Computed values

ordered Ge0.5Si0.5O2 in P2_1/c, monoclinic / rigid-ion Morse (force field) / average volume per atom 8.9 Å³/atom
ordered In0.25Ga0.75P in Cm, monoclinic / MACE-MPA-0 (machine-learned potential) / average volume per atom 22.3 Å³/atom
Al3In5Ga2As4Sb6 in Pm, monoclinic / PBEsol / average volume per atom 29.2 Å³/atom
h-gallium telluride / PBE+D3(BJ) / average volume per atom 30.0 Å³/atom; vs measured: GaTe (C2/m): volume = 29.94 Å³/atom (diffraction)
GaAl4P5 in I-4 / PBEsol / average volume per atom 20.4 Å³/atom
ordered Sc0.5Al0.5N in P3m1, trigonal / SevenNet-0 (machine-learned potential) / average volume per atom 12.5 Å³/atom
InGaPSb in P3m1, trigonal / PET-MAD-S 1.6 (machine-learned potential) / average volume per atom 27.4 Å³/atom
NaCl-type cesium hydride / PBE / average volume per atom 33.9 Å³/atom; vs measured: volume = 32.40 Å³/atom (diffraction)
hcp copper / SevenNet-0 (machine-learned potential) / average volume per atom 11.8 Å³/atom; vs measured: Cu (Fm-3m): volume = 11.50 Å³/atom (diffraction)
Bi4PO4Cl in C2/m / MACE-MPA-0+D3(BJ) (machine-learned potential) / average volume per atom 19.1 Å³/atom
MnBiFeRuO6 in R3, rhombohedral / PBEsol (remark: not the ground state) / average volume per atom 11.3 Å³/atom
PtNiGeSi in Pmc2_1, orthorhombic / PBE / average volume per atom 14.6 Å³/atom
TiSn2Se6 in C2/m, monoclinic / PBE+D3(BJ) / average volume per atom 23.9 Å³/atom
face-centered cubic lithium metal / PET-OMat-S (machine-learned potential) / average volume per atom 20.1 Å³/atom; vs measured: volume = 21.35 Å³/atom (diffraction)
Mn2NiAu in P4/mmm / LDA / average volume per atom 13.2 Å³/atom
HfSnSi2O8 in P-1 / PBE / average volume per atom 10.2 Å³/atom